DFT results

Calculations on ordered AlAs₀.₇₅Sb₀.₂₅ (Pmm2, No. 25) (+1% biaxial strain in the (001) plane, other dimensions held) with HSE06 yield a theoretical smallest direct gap of 1.531 eV.

Calculations on BiTaO₄ (bismuth tantalate) (P-1, No. 2) with PBEsol yield a mean electronic relative permittivity of 6.299 and a long-wavelength refractive index (mean over directions) of 2.510.

Calculations on Zr2Ti3VO2 (Imm2) with PET-OMat-S (machine-learned potential) yield a bulk modulus of 132 GPa.

Calculations on ZrS3 (P21/m) (-1% uniaxial strain along [100]) with r2SCAN+D3(BJ) yield a lowest optical phonon at the zone centre (negative if imaginary) of 83.15 cm⁻¹.

Calculations on TaMo2 (Cmme) with r2SCAN yield an energy of formation of -0.05 eV per atom.

With r2SCAN, we obtain for Mg₂CdZnO₄ (P-4m2, No. 115) an energy of formation of -2.11 eV per atom.

Experiment gives TiS2 (P-3m1) a band gap of 0.3 eV (give or take 0.1, an indirect gap, at an unstated temperature, by angle-resolved photoemission, on a nearly stoichiometric sample). Calculations on 1T-titanium disulfide (+1.12% shear strain between [11-20] and [1-100]) with HSE06+D3(BJ) yield a theoretical band gap of 0.32 eV.

With TM, we obtain for NbAu4 (I4/m) (-1.6% uniaxial strain along [001]) a density of states within about 0.2 eV of the Fermi level of 0.987 states/eV per atom, an energy relative to the unstrained cell of 1.011 meV/atom and a uniaxial stress, positive in tension of -0.923 GPa.

Calculations on MgCd3Se2Te2 (Amm2) with r2SCAN yield an energy of formation of -0.80 eV per atom.

With HSE06, we obtain for V₂TiSiC₄ (P3m1, No. 156) (on the lattice of Ta2TiSiC4) a theoretical band gap of 0.00 eV.

With r2SCAN+rVV10, we obtain for TaMoSe₂Te₂ (P3m1, No. 156) (+0.8% biaxial strain in the (0001) plane) (remark: without LO-TO splitting) a top optical phonon of 311 cm⁻¹.

Calculations on Cs₄Ca₂MgZnAs₄ (I-42m, No. 121) with HISS yield a mean electron mass of 0.20 electron masses.

With LDA, we obtain for MgNbPt₂ (P4/mmm, No. 123) an elastic constant C44 of 138.5 GPa, a Poisson's ratio (Hill average) of 0.277, a longitudinal speed of sound in a polycrystal of 4.948 km/s, a transverse speed of sound in a polycrystal of 2.746 km/s and an elastic Debye temperature of 367.3 K.

With SevenNet-l3i5 (machine-learned potential), we obtain for LuCo₂B₂ (Fddd, No. 70) a shear modulus (Hill average) of 41.24 GPa, a Young's modulus (Hill average) of 114.5 GPa, a Poisson's ratio (Hill average) of 0.389, a longitudinal speed of sound in a polycrystal of 5.061 km/s, a transverse speed of sound in a polycrystal of 2.161 km/s and an elastic Debye temperature of 319.2 K.

With OFR2, we obtain for CsSeO4 (P-1) (remark: doubtful: it relaxed to a cell whose proportions differ from the given one's by over 8%) a volume of 19.0 Å³ per atom.

Calculations on CdCuOS (P4/nmm, No. 129) (+1.5% biaxial strain in the (100) plane, other dimensions held) with SevenNet-0 (machine-learned potential) (remark: without LO-TO splitting) yield a top optical phonon of 511 cm⁻¹.

With PBEsol, we obtain for AlB₄N₄P (R3m, No. 160) an elastic constant C33 of 682.2 GPa, an elastic constant C44 of 147.4 GPa, a Poisson's ratio (Hill average) of 0.224, a Vickers hardness (empirical estimate) of 26.08 GPa, a longitudinal speed of sound in a polycrystal of 12.09 km/s and a transverse speed of sound in a polycrystal of 7.213 km/s.

With r2SCAN, we obtain for TaNb₃SbN₃ (Cm, No. 8) (remark: without LO-TO splitting) a top optical phonon of 595 cm⁻¹.

Calculations on 2H-tantalum diselenide with rev-vdW-DF2 (remark: without LO-TO splitting) yield a top optical phonon of 258 cm⁻¹.

With HISS, we obtain for MgAgGaSe₃ (Cm, No. 8) a theoretical band gap of 1.66 eV.

Calculations on Fe₂CoPtNi₂ (P4mm, No. 99) with optB88-vdW (remark: doubtful: it includes the strain energy of another functional's geometry) yield an energy of formation of -0.01 eV per atom.

Calculations on ScNbCo4 (F-43m) (-1% biaxial strain in the (110) plane) with PBEsol yield a lowest optical phonon at the zone centre (negative if imaginary) of 77.80 cm⁻¹.

Calculations on PbZn3Se4 (P-43m) with r2SCAN yield an energy of formation of -0.64 eV per atom.

With HSE06, we obtain for RbTlCuAuI₄ (C2, No. 5) (remark: doubtful: the cell and its end members may not have kept one structure) an energy of mixing from RbTlAu2I4 and RbTlCu2I4 in the I222 structure of -3.260 meV/atom.

With SevenNet-0 (machine-learned potential), we obtain for La₇Zn (Fm-3m, No. 225) a lowest optical phonon at the zone centre (negative if imaginary) of -56.77 cm⁻¹.

Calculations on LiZn₂ScO₄ (I-42m, No. 121) (on the lattice of LiZn2AlO4) with r2SCAN yield a mean distance to the nearest neighbour of 1.899 Å and a mean distance from the Sc site to its 4 nearest neighbours of 1.954 Å.

With MS-PBEl, we obtain for YTlGeI₆ (P312, No. 149) an energy of formation of -0.94 eV per atom.

Calculations on TiAg2 (P6/mmm) with HSE06 yield a bulk modulus of 114 GPa.

Calculations on ScTiRuFe (F-43m) with AM05+SOC yield a net moment of 0.07 μB per atom.

With r2SCAN, we obtain for AgBiO2 (C2/m) a mean distance from Ag to its 2 nearest neighbours of 2.058 Å.

Calculations on Hf₆PtAl₂ (P-62m, No. 189) with rVV10 yield a density of states within about 0.2 eV of the Fermi level of 0.830 states/eV per atom.

With PBEsol+D3, we obtain for PbFCl-type LaSeF (P4/nmm) (remark: doubtful: it includes the strain energy of another functional's geometry) an energy of formation of -3.10 eV per atom.